Compound  Space group  System  Method  Volume [Å³ per atom]  measured
Ga2S2Te  R-3m  -  LDA  20.5  -
TaW3S5Te3  P3m1  -1.5% biaxial strain in the (0001) plane  rev-vdW-DF2  20.4  -
Ta2MoS2Se4  P3m1  -  rev-vdW-DF2  21.2  -
vanadium molybdenum telluride V2MoTe6  P-6m2  -  rev-vdW-DF2  26.0  -
titanium(IV) selenide  R-3m  +0.8% biaxial strain in the (0001) plane  r2SCAN+D3(BJ)  22.7  unstrained TiSe2 (P-3m1): volume 21.60 Å³/atom (diffraction)
lead molybdenum fluoride PbMoF6  P312  -  CHGNet 0.3.0 (machine-learned potential)  17.9  -
intermetallic CoPt5Zn4  P4/mmm  +1% biaxial strain in the (001) plane  PBEsol  13.9  -
Pt8Zr  I4/mmm  -  PBEsol  15.4  -
intermetallic In5Sn2  C2/m  +1% uniaxial strain along [100]  r2SCAN  26.8  -
Pb3P2Se6  P-3  -2% uniaxial strain along [1-100]  r2SCAN  28.7  -
intermetallic PuPt  Cmcm  -  r2SCAN  22.9  -
TiMo2Cu  P4mm  -  vdW-DF3-opt2  14.6  -